HISS gives RuNb2TiN2 (Imm2, orthorhombic) a calculated band-gap energy of 0.00 eV. DD-RSH-CAM predicts that InBr (Cmcm, orthorhombic) has a calculated band-gap energy of 1.94 eV. In the lab, it shows a band gap of 2.13 eV (single crystal, 2 K, wavelength-modulated absorption).